Calculations on Li5PS in P4/mmm (+0.8% uniaxial strain along [001]) with r2SCAN+D3(BJ)-ATM (remark: without LO-TO splitting) yield a highest Γ-point phonon frequency of 497 cm⁻¹.
With hybrid DFT (HSE06), we obtain for cubic MgAl3O in Pm-3m (remark: without LO-TO splitting) a highest Γ-point phonon frequency of 242 cm⁻¹.
With PET-OMAD-S (machine-learned potential), we obtain for trigonal In2B4As3Sb3 in P3m1 (remark: without LO-TO splitting) a highest Γ-point phonon frequency of 628 cm⁻¹.
Calculations on Sc2In2AlN5 in R3m with DFT (r2SCAN) (remark: without LO-TO splitting) yield a highest Γ-point phonon frequency of 679 cm⁻¹.
With DFT-PBEsol, we obtain for orthorhombic Ta2NbW5 in Pmm2 (remark: without LO-TO splitting) a highest Γ-point phonon frequency of 260 cm⁻¹.
With PET-OMAD-S (machine-learned potential), we obtain for Al5NAs4 in R3m (remark: without LO-TO splitting) a highest Γ-point phonon frequency of 690 cm⁻¹.
With GFN1-xTB (tight binding), we obtain for In7NP6 in I-4m2 (remark: without LO-TO splitting) a highest Γ-point phonon frequency of 383 cm⁻¹.
With DFT (r2SCAN), we obtain for orthorhombic CN in Pnnm (-3% equibiaxial strain in (010)) (remark: without LO-TO splitting) a highest Γ-point phonon frequency of 1442 cm⁻¹. Measurements on unstrained CN (Pbca) find a highest zone-centre phonon of 2340 cm⁻¹ (20 K, Raman spectroscopy).